Simulation summary

HSE06 hybrid DFT run on Ag2ZnGa (Cmmm) (remark: doubtful: it relaxed to a cell whose proportions differ from the given one's by over 8%; without LO-TO splitting) finished: top zone-centre optical mode = 174 cm-1
PET-OMat-S (machine-learned potential) run on Ti2Sn (I4/mmm), on the lattice of Hf2Sn (remark: without LO-TO splitting) finished: top zone-centre optical mode = 188 cm-1
r2SCAN meta-GGA run on ZnHgS2 (Pmn21), (001)-plane biaxial strain: +1.5%, cell clamped out of plane (remark: without LO-TO splitting) finished: top zone-centre optical mode = 313 cm-1
r2SCAN meta-GGA run on Ba4Zr3PbO12 (Im-3m) (remark: without LO-TO splitting) finished: top zone-centre optical mode = 761 cm-1
r²SCAN+D3(BJ) run on RhAsSe (P213) (remark: without LO-TO splitting) finished: top zone-centre optical mode = 281 cm-1
r2SCAN meta-GGA run on CuAl2-type In2Cu, shear strain of +1.5% between the [001] and [100] directions (remark: without LO-TO splitting) finished: top zone-centre optical mode = 165 cm-1
r2SCAN meta-GGA run on HfGe2Si3N8 (R-3m) (remark: without LO-TO splitting) finished: top zone-centre optical mode = 915 cm-1
HSE06 hybrid DFT run on CaCu2GaSi (I4mm) (remark: without LO-TO splitting) finished: top zone-centre optical mode = 313 cm-1
HSE06 hybrid DFT run on MnP-type nickel monosilicide (Pnma), -1% [100] uniaxial strain (remark: without LO-TO splitting) finished: top zone-centre optical mode = 417 cm-1; vs observed: NiSi (Pnma): highest zone-centre phonon 398 cm⁻¹ (film, Raman scattering at room temperature)
BEEF-vdW run on Mg3HgO4 (P-6m2) (remark: without LO-TO splitting) finished: top zone-centre optical mode = 542 cm-1
DFT (PBEsol) run on CsKSb2SSe3 (P1), (001) in-plane biaxial strain of -1.5% (remark: without LO-TO splitting) finished: top zone-centre optical mode = 317 cm-1
r²SCAN+D3(BJ) run on Sn3SSe3Te2 (P3m1), keeping the Zr3SSe3Te2 lattice (remark: without LO-TO splitting) finished: top zone-centre optical mode = 305 cm-1
SevenNet-0 (machine-learned potential) run on WCuAl (Fmmm) (remark: doubtful: it relaxed to a cell whose proportions differ from the given one's by over 8%; without LO-TO splitting) finished: top zone-centre optical mode = 374 cm-1
DFT (PBEsol) run on kesterite Cu2ZnGeTe4, -1% [100] uniaxial strain (remark: without LO-TO splitting) finished: top zone-centre optical mode = 213 cm-1
DFT (PBEsol) run on Al3NP2 (P63mc), at p = 5 GPa (remark: without LO-TO splitting) finished: top zone-centre optical mode = 737 cm-1
r2SCAN meta-GGA run on IrSnTe (P21/c), keeping the IrSnSe lattice (remark: without LO-TO splitting) finished: top zone-centre optical mode = 265 cm-1
r2SCAN meta-GGA run on Lu8Si5C (I-4) (remark: without LO-TO splitting) finished: top zone-centre optical mode = 400 cm-1
r2SCAN meta-GGA run on manganese tungstate (P-1) (remark: not the ground state; without LO-TO splitting) finished: top zone-centre optical mode = 848 cm-1; vs observed: MnWO4 (P2/c): highest zone-centre phonon 885 cm⁻¹ (Raman scattering)
HSE06 hybrid DFT run on Cu2InGaS4 (I-4), +1.5% strain along [110], no Poisson relaxation (remark: without LO-TO splitting) finished: top zone-centre optical mode = 339 cm-1
HSE06+D3(BJ) run on 2H-niobium diselenide (P63/mmc) (remark: without LO-TO splitting) finished: top zone-centre optical mode = 326 cm-1
DFT (PBEsol) run on Sr2LaBiO6 (R-3), on the lattice of Ca2LaBiO6 (remark: without LO-TO splitting) finished: top zone-centre optical mode = 669 cm-1
DFT (PBEsol) run on barium zirconium selenide (Cmmm) (remark: without LO-TO splitting) finished: top zone-centre optical mode = 234 cm-1
optPBE-vdW run on KLiSe (P-6m2) (remark: without LO-TO splitting) finished: top zone-centre optical mode = 364 cm-1
DFT (PBEsol) run on Rh3Ir (Pm-3m), +3% [001] uniaxial strain (remark: without LO-TO splitting) finished: top zone-centre optical mode = 230 cm-1